First-principles data

Within HSE06, monoclinic CdPb$_{3}$SeTe$_{3}$ (space group #8) (4 GPa) is found to have a calculated band gap of 0.7 eV.
Within SG4, rhombohedral BeHg$_{3}$S$_{2}$Te$_{2}$ (space group #160) (lattice parameters set to BeCd$_{3}$S$_{2}$Te$_{2}$ values) is found to have a bulk modulus of 56 GPa.
PdCo2Pt5Ni2 (space group P2/m) was studied in PBEsol, where its mean distance from the Pd site to its 12 nearest neighbours equals 2.697 Å.
In2Al3As3Sb2 (space group Imm2) (+1% biaxial strain in the (001) plane) was studied in PBEsol, where its hole mass (harmonic mean over directions) equals 0.099 m_e, its energy relative to the unstrained cell equals 1.340 meV/atom and its mean in-plane stress, positive in tension equals 0.786 GPa.
Within CAM-B3LYP, monoclinic GeHf$_{2}$O$_{8}$Zr (space group #12) is found to have a calculated band gap of 7.2 eV.
Within HSE06, orthorhombic Pd$_{5}$Re (space group #65) is found to have an energy of formation of 0.1 eV per atom.
matlockite-type CaClF was studied in HSE06, where its lattice constant a equals 3.881 Å, its lattice constant c equals 6.929 Å, its density equals 3.007 g/cm³, its mean distance to the nearest neighbour equals 2.557 Å, its shortest distance from Cl to its first shell of neighbours equals 2.963 Å and its longest distance from Cl to its first shell of neighbours equals 3.415 Å. Experimentally, CaClF (P4/nmm) has a = 3.894, c = 6.818 Å.
Within LDA, rhombohedral Al$_{2}$Ga$_{5}$P$_{3}$Sb$_{4}$ (space group #160) (remark: doubtful: it includes the strain energy of another functional's geometry) is found to have an energy of formation of -0.2 eV per atom.
Ni4Si (space group P4/nmm) (on the lattice of Pt4Si) was studied in PBEsol, where its density of states within about 0.2 eV of the Fermi level equals 1.471 states/eV per atom, its spin polarisation near the Fermi level equals -62.79 % and its largest spin moment on one atom equals 0.737 μB.
tetragonal AsBaCdF (space group #129) (uniaxial strain ∥ [001]: +0.75%) was studied in evGW0@PBEsol, where its calculated smallest direct gap equals 1.668 eV.
Within PBEsol, Fe4Co3Ni (space group I4/mmm) is found to have a volume of 11 Å³ per atom.
δ-Al3Ni2 (space group P-3m1) was studied in HSE06, where its density of states within about 0.2 eV of the Fermi level equals 0.203 states/eV per atom.